First-principles data

compound; symmetry; experiment; functional; remark; average volume per atom [A^3/atom]
3R-silver gallium oxide; -; AgGaO2 (Pna21): volume 13.59 Å³/atom (293 K, diffraction); MS2; -; 12
tetragonal TlInSe2; I4/mcm; volume 27.90 Å³/atom (diffraction); PBE0; -; 29
Er2Ba3P4S16; Pbcn, orthorhombic; volume 24.56 Å³/atom (293 K, diffraction); optB88-vdW; -; 25
stannite copper cadmium tin selenide; I-42m, tetragonal; volume 24.26 Å³/atom (diffraction); DFT-r2SCAN; -; 25
Yb2Ti2O7; Fd-3m; volume 11.68 Å³/atom (diffraction); HSEsol; -; 11
copper hydride (CuH); P6_3mc, hexagonal; volume 8.36 Å³/atom (diffraction); revTPSS; -; 8
rubidium hexaiodotellurate (Rb2TeI6); Fm-3m, cubic; -; PBE0; -; 46
SnAu2K2S4; P-1, triclinic; volume 26.85 Å³/atom (diffraction); SCAN; -; 27
B32 InLi; -; volume 19.53 Å³/atom (diffraction); vdW-DF2; -; 23
pyrite-type manganese ditelluride; Pa-3, cubic; volume 27.89 Å³/atom (diffraction); MS2; -; 26
strontium metatantalate (SrTa2O6); Pnma, orthorhombic; volume 13.12 Å³/atom (diffraction); r²SCAN0; -; 13
EuWO4; I41/a; -; r²SCANh; -; 14
cubic trivanadium silicide; -; volume 13.30 Å³/atom (diffraction); BLYP; -; 13
CsCuZrS3; Cmcm; -; r²SCAN-L; -; 24
eta-carbide-type Ni2Ti4O; -; volume 12.98 Å³/atom (diffraction); MS2; -; 13
hexagonal rhenium diboride; -; volume 9.08 Å³/atom (diffraction); MS2; -; 9
C1b NiMnSb; -; volume 17.16 Å³/atom (diffraction); HSE06+D3; -; 17
B2 IrLu; Pm-3m, cubic; volume 18.50 Å³/atom (diffraction); DFT-r2SCAN; -; 19
Ir3Ge7-type molybdenum antimonide; -; -; LAK; -; 23
ZnHo2BaO5; Pnma, orthorhombic; volume 13.85 Å³/atom (diffraction); PBE+D3; -; 14
EuOs4Sb12; Im-3; -; r²SCANh; -; 24
PrFe4P12; Im-3; volume 14.03 Å³/atom (diffraction); revPBE; -; 14
Pb3B3O10N; Pnma, orthorhombic; volume 13.46 Å³/atom (293 K, diffraction); r²SCAN+D4; -; 13
β-germanium nitride; -; -; vdW-DF2; -; 13
antimony sulfobromide (SbSBr); Pnma, orthorhombic; volume 26.18 Å³/atom (diffraction); BLYP; it relaxed far from the starting structure; 42
strontium peroxide (SrO2); I4/mmm, tetragonal; volume 13.76 Å³/atom (diffraction); DFT-PBEsol; -; 14
Ru3Ba4O10; Cmce, orthorhombic; -; PBE+D3; -; 15
zinc cobaltite (ZnCo2O4); Fd-3m, cubic; -; r²SCAN+rVV10; -; 9
Dy3Ga5O12; Ia-3d; volume 11.65 Å³/atom (300 K, diffraction); BLYP; -; 12
BeTe; F-43m; -; LAK; -; 23
sylvite (potassium chloride); -; volume 31.08 Å³/atom (298 K, diffraction); DFT-PBEsol; -; 30
ThO2; Fm-3m; volume 14.63 Å³/atom (diffraction); optB88-vdW; -; 15